orthorhombic AgSe [Pnma]
functional: GGA-PBE
average volume per atom: 23.3 Å^3/atom

rhombohedral Cd2SeTe [R-3m], +1.2% isotropic strain within the (0001) plane
functional: GGA-PBEsol
average volume per atom: 25.0 Å^3/atom

CuBrI [P-4m2]
functional: PBE+D3(BJ)
average volume per atom: 28.1 Å^3/atom

LiY3Pd2Hg2 [R-3m]
functional: GGA-PBE
average volume per atom: 24.8 Å^3/atom

Zr2PbSi3 [C2/m]
functional: PET-OMat-S (machine-learned potential)
average volume per atom: 19.0 Å^3/atom

willemite-II Si3N4 [I-43d], at 2 GPa
functional: vdW-DF-cx
average volume per atom: 9.7 Å^3/atom
observed: Si3N4 (P63/m) at ambient pressure: volume 10.39 Å³/atom (150 K, diffraction)

tetragonal Sr2HfSnO6 [P4/mmm], under 6 GPa pressure
functional: PET-MAD-S 1.6 (machine-learned potential)
average volume per atom: 13.2 Å^3/atom

B1 lithium chloride
functional: r2SCAN meta-GGA
remark: doubtful
average volume per atom: 16.4 Å^3/atom
observed: volume 17.00 Å³/atom (diffraction)

HgZnSSe [P3m1]
functional: MACE-MPA-0 (machine-learned potential)
average volume per atom: 25.1 Å^3/atom

rhombohedral TiTa3NbC5 [R3m]
functional: SevenNet-l3i5 (machine-learned potential)
average volume per atom: 11.1 Å^3/atom

orthorhombic PtNiAl2 [Pmn2_1], -2% isotropic strain within the (100) plane
functional: GGA-PBEsol
average volume per atom: 13.3 Å^3/atom

triclinic KLi4NbO5 [P-1]
functional: PET-OMAD-S+D3(BJ) (machine-learned potential)
average volume per atom: 10.3 Å^3/atom